Calculated properties

r2SCAN meta-GGA gives wadsleyite (magnesium orthosilicate) a volume per atom of 9.6 Å^3/atom. When it is measured, the volume is 9.61 Å³/atom (diffraction). r2SCAN meta-GGA gives orthoenstatite magnesium metasilicate a volume per atom of 10.4 Å^3/atom. As measured, it has a volume of 10.39 Å³/atom (diffraction). r2SCAN+rVV10 gives monoclinic Ce1 S1 Se2 (P21/m) a volume per atom of 26.1 Å^3/atom. r2SCAN+U predicts that tetragonal Al1 Cr1 O6 Sb1 (P42nm) has a volume per atom of 9.9 Å^3/atom. r2SCAN meta-GGA predicts that orthorhombic Mg3 N3 W1 (Cmcm) has a volume per atom of 11.5 Å^3/atom. r2SCAN+rVV10 predicts that hexagonal Ba3 Fe3 Se7 (P63mc) has a volume per atom of 28.8 Å^3/atom. Experiment gives it a volume of 28.92 Å³/atom (diffraction). r2SCAN+rVV10 gives α-beryllium chloride a volume per atom of 21.7 Å^3/atom. In experiments on BeCl2 (Ibam), the volume is 22.58 Å³/atom (diffraction). r2SCAN+rVV10 gives monoclinic Li2 Nb4 O11 (C2/m) a volume per atom of 13.1 Å^3/atom. r2SCAN+rVV10 predicts that 1T'-TaTe2 (C2/m) has a volume per atom of 26.7 Å^3/atom. Experiment gives TaTe2 (C2/m) a volume of 26.32 Å³/atom (diffraction). r2SCAN+rVV10 gives monoclinic Al1 Li1 P2 S6 (C2/c) a volume per atom of 20.5 Å^3/atom. r2SCAN meta-GGA predicts that orthorhombic La2 Mg1 O4 (Cmce) has a volume per atom of 13.7 Å^3/atom. r2SCAN+rVV10 gives HgCdTe2 (Pmn21) a volume per atom of 34.7 Å^3/atom. r2SCAN+rVV10 predicts that SiNF (Pmn21) has a volume per atom of 11.2 Å^3/atom. r2SCAN+rVV10 gives CuAu-ordered CuAlSe2 (P-4m2) a volume per atom of 21.3 Å^3/atom. When CuAlSe2 (I-42d) is measured, the volume is 21.54 Å³/atom (diffraction). r2SCAN+rVV10 gives monoclinic Ba2 I1 P7 (P21/m) a volume per atom of 26.5 Å^3/atom. r2SCAN meta-GGA gives tetragonal trimolybdenum phosphide (I-42m) a volume per atom of 14.4 Å^3/atom. When Mo3P (I-42m) is measured, the volume is 14.46 Å³/atom (173 K, diffraction). r2SCAN+U+rVV10 predicts that CsVI3 (P63/mmc) has a volume per atom of 38.5 Å^3/atom. Experiment gives it a volume of 38.72 Å³/atom (diffraction). r2SCAN+rVV10 predicts that tetragonal Ga2 Se5 (I4/m) has a volume per atom of 24.4 Å^3/atom. r2SCAN meta-GGA gives orthorhombic Ba3 Cl2 O5 W1 (Cmcm) a volume per atom of 21.1 Å^3/atom. r2SCAN meta-GGA predicts that triclinic Al2 Mn1 S3 Se1 (P1) has a volume per atom of 22.6 Å^3/atom. r2SCAN+rVV10 predicts that trigonal Bi4 Ge1 S1 Te6 (P-3m1) has a volume per atom of 32.2 Å^3/atom. r2SCAN+rVV10 gives monoclinic Au1 I3 Rb1 (C2/m) a volume per atom of 39.7 Å^3/atom. As measured, it has a volume of 40.85 Å³/atom (295 K, diffraction). r2SCAN+U+rVV10 predicts that CdI2-type manganese(II) iodide has a volume per atom of 33.9 Å^3/atom. r2SCAN meta-GGA predicts that Ba3Cu2O5 (Immm) has a volume per atom of 16.2 Å^3/atom.